DFT results

Task: estimate the r2SCAN result for BaBTe₃ (P1).
Answer: volume 37 Å³/atom

Task: estimate the PBEsol result for KSbS₂ (C2/c) (+0.75% uniaxial strain parallel to [010]).
Answer: volume 29 Å³/atom

Q: What does PBEsol give for Rb₂H₂S (C2/c)?
A: The volume is 23 Å³/atom.

Q: What does PBEsol give for Sc₂TiNbO₇ (Cm)?
A: The volume is 13 Å³/atom.

Q: What does PBEsol give for MgInGaTe₂S₂ (P1)?
A: The volume is 28 Å³/atom.

Task: estimate the PET-OMat-S (machine-learned potential) result for TaIr (Cmcm).
Answer: volume 17 Å³/atom
When TaIr (Pmma) is measured, the volume is 15.47 Å³/atom (diffraction).

Q: What does LAK give for Mg₄InNbO₈ (F4̄3m)?
A: The volume is 12 Å³/atom.

Task: estimate the BLYP result for Sc₄C₂SbAs (P6̄m2).
Answer: volume 18 Å³/atom

Task: estimate the vdW-DF3-opt1 result for ZrGaAl₂ (I4/mmm) (under an applied pressure of 20 GPa).
Answer: volume 15 Å³/atom

Q: What does PET-MAD-S 1.6 (machine-learned potential) give for Sr₂SnS₄ (P2₁/m)?
A: The volume is 27 Å³/atom.
Experiment gives Sr2SnS4 (Ama2) a volume of 26.61 Å³/atom (diffraction).

Q: What does rigid-ion Morse (force field) give for Zr₂GeSiO₈ (C2/m)?
A: The volume is 11 Å³/atom.

Task: estimate the PBEsol result for Mg₂Hf₂Zr (I4/mmm).
Answer: volume 22 Å³/atom

Task: estimate the N12 result for inverse perovskite Ti₃InC.
Answer: volume 15 Å³/atom

Task: estimate the r2SCAN result for Ir₄Ga₃Zn (P4/mmm).
Answer: volume 14 Å³/atom

Q: What does r²SCAN+rVV10 give for L12 NbRu₃ (Pm3̄m)?
A: The volume is 15 Å³/atom.

Task: estimate the SevenNet-l3i5 (machine-learned potential) result for Nb₂MoCo (P4/mmm) (+2.4% uniaxial strain parallel to [001]).
Answer: volume 16 Å³/atom

Q: What does HSE06 give for SnGe3S2Se2 (R3m)?
A: The volume is 23 Å³/atom.

Q: What does PBEsol give for Nb₅Rh (P2/m)?
A: The volume is 17 Å³/atom.

Q: What does HSE06 give for Ga₃AlSb₄ (Amm2) (+1.2% uniaxial strain parallel to [001])?
A: The volume is 29 Å³/atom.

Q: What does LDA give for Al₃P₂As (I4̄m2)?
A: The volume is 21 Å³/atom.

Task: estimate the PET-MAD-S 1.6 (machine-learned potential) result for Pt₆SnPb₅ (R32) (under biaxial strain of -2.25% in the (0001) plane).
Answer: volume 22 Å³/atom

Q: What does HSE06 give for RbTl₂CO₃F (P2₁/m)?
A: The volume is 20 Å³/atom.

Task: estimate the r²SCAN0 result for M'-gadolinium tantalate (under biaxial strain of -1% in the (001) plane).
Answer: volume 12 Å³/atom
Experimentally, unstrained GdTaO4 (P2/c) has a volume of 12.61 Å³/atom (diffraction).

Q: What does r2SCAN give for B5N4P (I-4m2)?
A: The volume is 7 Å³/atom.